When unstrained RuSn2 (I4/mcm) is measured, the volume is 19.37 Å³/atom (diffraction). We ran DFT-PBEsol on RuSn₂ [I4/mcm] (biaxial ε_∥ = +1%, (110) plane) and found that its volume per atom is 19.5 Å³/atom. We ran DFT (LDA) on Ti2GaO [R3m] and found that its volume per atom is 12.2 Å³/atom. When TaNbPt₁₀ [C2/m] is calculated with PET-OMat-S (machine-learned potential), the volume per atom is 15.9 Å³/atom. When NaCuF₂ [R-3m] is calculated with DFT-PBEsol, the volume per atom is 14.1 Å³/atom. When YScAlN₃ [P3m1] (under uniaxial strain of +1.6% in the [1-100] direction) is calculated with PET-OMAD-S (machine-learned potential), the volume per atom is 11.3 Å³/atom. We ran PET-MAD-S 1.6 (machine-learned potential) on Zr₂TiNb₆ [Fmmm] and found that its volume per atom is 19.3 Å³/atom. When Y₆In₂O [Fm-3m] is calculated with DFT-r2SCAN, the volume per atom is 25.3 Å³/atom. When HfOsCoGa [F-43m] is calculated with DFT (LDA), the volume per atom is 14.0 Å³/atom. We ran DFT-r2SCAN on ScCoZn [Imma] and found that its volume per atom is 14.6 Å³/atom. When InGaAl2P2Sb2 [P2] (+2.4% biaxial strain in the (001) plane) is calculated with DFT-HSE06, the volume per atom is 26.4 Å³/atom. We ran DFT-PBEsol on Ba4As2BrI [R-3m] and found that its volume per atom is 38.6 Å³/atom. We ran SevenNet-l3i5 (machine-learned potential) on NbMoSi₄ [C2/m] (pressurized to 4.5 GPa) and found that its volume per atom is 13.9 Å³/atom. When Sr₂MnO₃ [Immm] (under uniaxial strain of +1% in the [010] direction) is calculated with SevenNet-0 (machine-learned potential), the volume per atom is 15.8 Å³/atom. We ran DFT-HSE06 on ScAlRh₂ [Fm-3m] and found that its volume per atom is 14.7 Å³/atom. When PdAuIn₂ [P-3m1] (biaxial ε_∥ = -1.5%, (0001) plane) is calculated with HSE12, the volume per atom is 21.1 Å³/atom. Experimentally, unstrained TiSi2 (Fddd) has a volume of 14.14 Å³/atom (diffraction). When C54-TiSi₂ (under uniaxial strain of -2.4% in the [100] direction) is calculated with HSEsol, the volume per atom is 13.4 Å³/atom.